[PET-OMat-S (machine-learned potential)] Ca2Pd2Al2SiGe [#6], superlattice with a 2 + 2 repeat: E_f = -0.60 eV atom⁻¹
[DFT (LDA)] TiNbIr2SiGe [P3m1], 1 + 1 superlattice: volume per atom = 14.5 Å³/atom
[hybrid DFT (HSE06)] WCo4Pt [F-43m]: calculated E_gap = 0.00 eV
[DFT (LDA)] Pd2B [Pnnm]: density of states within about 0.4 eV of the Fermi energy = 0.273 states/eV per atom
[TPSS] MgFePdPt [Pmmm], 1 + 1 superlattice: calculated E_gap = 0.00 eV
[DFT (PBEsol)] BiInAs2 [R3m]: calculated E_gap = 0.00 eV
[DFT (LDA)] PdAuNiSn2 [P3m1]: calculated E_gap = 0.00 eV
[DFT (r2SCAN)] Hf4GaSn intermetallic [#124], superlattice with a 1 + 1 repeat (remark: doubtful: two programs disagree under PBEsol): 589 nm extinction coefficient = 2.039
[DFT (PBEsol)] strontium calcium vanadium oxide SrCaVO3 [#13], superlattice with a 2 + 2 repeat (remark: not the ground state): E_f = -2.42 eV atom⁻¹
[hybrid DFT (HSE06)] Ta4W2TiAl [P4/mmm], 1 + 1 superlattice: bulk modulus B = 199 GPa
[r2SCAN+rVV10] TaWRu4In2 [R-3m], 1 + 1 superlattice (remark: doubtful: it includes the strain energy of another functional's geometry): E_f = -0.17 eV atom⁻¹
[DFT (LDA)] V6GaIr [Pm-3], 1 + 1 superlattice: density of states within about 0.4 eV of the Fermi energy = 0.983 states/eV per atom
[PET-OMAD-S (machine-learned potential)] TaPd5 [C2/m]: Debye temperature derived from elastic moduli = 341.2 K
[rMS-RPBEl] CaYSeS [#99], superlattice with a 4 + 4 repeat: density of states within about 0.4 eV of the Fermi energy = 0.294 states/eV per atom
[DFT (LDA)] La2AgAuIn6 intermetallic [#99], superlattice with a 2 + 2 repeat (remark: doubtful: it includes the strain energy of another functional's geometry): E_f = -0.46 eV atom⁻¹
[DFT (r2SCAN)] Zr8MnNi [C2/m], 2 + 2 superlattice: volume per atom = 20.6 Å³/atom
[MACE-MPA-0 (machine-learned potential)] GdLuTi4Ir4 [P4/nmm], 2 + 2 superlattice: E_f = -0.82 eV atom⁻¹
[DFT (PBEsol)] MoPt2-type VPt2: volume per atom = 14.2 Å³/atom; vs experiment: volume = 14.39 Å³/atom (diffraction)
[hybrid DFT (HSE06)] copper scandium aluminum oxide Cu2ScAlO4 [#166], superlattice with a 2 + 2 repeat: E_onset (α = 10 μm⁻¹) = 3.648 eV, reflectance at 589 nm = 14.59 %, n at 589 nm = 2.236, 589 nm extinction coefficient = 0.000, n at 193 nm = 1.342, 193 nm extinction coefficient = 0.830
[rev-vdW-DF2] Tl2Ag2SeS [#99], superlattice with a 1 + 1 repeat: E_onset (α = 10 μm⁻¹) = 0.941 eV, reflectance at 589 nm = 40.21 %, n at 589 nm = 3.962, 589 nm extinction coefficient = 1.373, n at 193 nm = 1.383, 193 nm extinction coefficient = 2.102
[MACE-MPA-0 (machine-learned potential)] Pt2Ag intermetallic [#164]: Hill shear modulus = 53.36 GPa, Young's modulus (Voigt–Reuss–Hill average) = 146.1 GPa, elastic modulus C11 = 301.4 GPa, elastic modulus C12 = 153.0 GPa, elastic modulus C13 = 130.2 GPa, elastic modulus C33 = 251.9 GPa
[hybrid DFT (HSE06)] ordered InSb0.5As0.5 [#129], superlattice with a 2 + 2 repeat: density of states within about 0.4 eV of the Fermi energy = 0.464 states/eV per atom
[hybrid DFT (HSE06)] Ca6SiGeO2 [P4/mmm], 1 + 1 superlattice: calculated E_gap = 0.48 eV; vs experiment: Ca6SiGeO2 (alloy, Pnma): band gap = 0.84 eV (diffuse reflectance)
[WC] barium copper bismuth arsenide Ba2Cu2BiAs [#187], superlattice with a 1 + 1 repeat: density of states within about 0.4 eV of the Fermi energy = 0.283 states/eV per atom
[MACE-MPA-0 (machine-learned potential)] BaSrMg2Co2Ga4 [#123], superlattice with a 2 + 2 repeat: E_f = -0.27 eV atom⁻¹
[DFT (PBEsol)] sodium scandium sulfide NaScS2 [#156]: average electron effective mass = 0.78 m₀
[DFT (LDA)] ruthenium arsenide Ru3As2 [#164]: volume per atom = 14.7 Å³/atom
[DFT (r2SCAN)] HfTiPd2Ni2Al2 [#115], superlattice with a 1 + 1 repeat: E_f = -0.70 eV atom⁻¹
[DFT (PBEsol)] lutetium tantalum niobium oxide Lu2TaNbO8 [#2], superlattice with a 2 + 2 repeat (remark: doubtful): average electron effective mass = 1.91 m₀
[DFT (PBEsol)] La2Rh2Pd2BiSbAs2 [P21/m], 2 + 2 superlattice: volume per atom = 20.6 Å³/atom
[HSE06+BSE] magnesium tin oxide MgSnO3 [#63]: index of refraction at 589 nm (excitons included) = 2.032
[DFT (r2SCAN)] Ca2Ag3Ga intermetallic [#166]: density of states within about 0.4 eV of the Fermi energy = 0.474 states/eV per atom